Calculated properties

When fcc gold (under uniaxial strain of +1.2% in the [110] direction) is calculated with LDA, the cell volume per atom is 17 Å^3/atom. In experiments on unstrained Au (Fm-3m), the volume is 16.88 Å³/atom (293 K, diffraction).

We ran r²SCAN on TaCoSi in No. 129 and found that its cell volume per atom is 15 Å^3/atom.

When Cd<sub>4</sub>HgTe<sub>2</sub>Se<sub>3</sub> in No. 8 ((100) biaxial strain, ε = +3%) is calculated with r²SCAN, the cell volume per atom is 33 Å^3/atom.

We ran LDA on rock-salt yttrium(III) nitride in No. 225 and found that its cell volume per atom is 14 Å^3/atom. Measurements on YN (Fm-3m) find a volume of 14.65 Å³/atom (diffraction).

When Li<sub>2</sub>MgCdSb<sub>2</sub> in No. 115 is calculated with PBEsol+D3(BJ), the cell volume per atom is 23 Å^3/atom.

When Co<sub>2</sub>Ir<sub>3</sub>Al<sub>4</sub> in No. 47 (parallel spins) is calculated with r²SCAN (remark: doubtful), the cell volume per atom is 17 Å^3/atom.

When Pb<sub>3</sub>SnS<sub>4</sub> in No. 65 (at 1.5 gigapascals) is calculated with PBEsol, the cell volume per atom is 25 Å^3/atom.

We ran PBEsol on Ga3Al2N3As2 in Cm and found that its cell volume per atom is 15 Å^3/atom.

We ran PBEsol on L12 CoPt<sub>3</sub> and found that its cell volume per atom is 14 Å^3/atom. When CoPt3 (Pm-3m) is measured, the volume is 14.06 Å³/atom (diffraction).

We ran PBEsol on MgGa<sub>2</sub>HfO<sub>6</sub> in No. 146 (under uniaxial strain of +3% in the [0001] direction) and found that its cell volume per atom is 11 Å^3/atom.

We ran BLYP on CdHg<sub>2</sub>Te<sub>3</sub> in No. 164 and found that its cell volume per atom is 30 Å^3/atom.

We ran PBEsol on Nb8Fe in I4/mmm and found that its cell volume per atom is 17 Å^3/atom.